{"compound": "FeTi₂S₄", "space_group": "No. 12", "method": "GGA-PBEsol", "lattice constant a [Å]": 12.23, "lattice constant b [Å]": 3.319, "lattice constant c [Å]": 5.672, "density [g/cm³]": 4.528, "mean distance to the nearest neighbour [Å]": 2.294, "β of the conventional cell [°]": 117.0, "experimental value": "a = 5.95, b = 3.421, c = 11.497 Å (monoclinic Cr3S4-type, 300 K, I12/m1 setting, powder X-ray diffraction, on the paper's own axes), density = 3.95 g/cm³ (heideite)"}
{"compound": "Pt₃PdSi₄", "space_group": "No. 6", "system": "+1.5% biaxial strain in the (010) plane", "method": "GGA-PBE", "volume [Å³ per atom]": 16}
{"compound": "HfTi3O8", "space_group": "C2/m", "method": "optB88-vdW", "calculated band gap [eV]": 1.9}
{"compound": "ordered Mg₀.₅Zn₀.₅O", "space_group": "No. 166", "system": "R-3m order with 12% unlike pairs", "method": "PBE+D3(BJ)", "remark": "doubtful: it includes the strain energy of another functional's geometry", "energy relative to the R-3m order with 25% unlike pairs [meV/atom]": 0.489}
{"compound": "SnO2", "space_group": "P42/nmc", "method": "GW (G0W0 from PBE)", "calculated band gap [eV]": 1.8, "experimental value": "SnO2 (P42/mnm): band gap = 3.7 eV (n-type)"}
{"compound": "HfPtSe2Te2", "space_group": "P2/m", "method": "r2SCAN+rVV10", "density of states within about 0.2 eV of the Fermi level [states/eV per atom]": 0.151}
{"compound": "MoSSe", "space_group": "No. 164", "system": "+4.5% uniaxial strain along [0001]", "method": "PBE+D3(BJ)", "lowest optical phonon at the zone centre (negative if imaginary) [cm⁻¹]": 22.71, "mean electronic relative permittivity": 12.60}
{"compound": "IrRu", "space_group": "No. 123", "system": "on the lattice of IrMn", "method": "GGA-PBE", "density of states within about 0.4 eV of the Fermi level [states/eV per atom]": 0.917}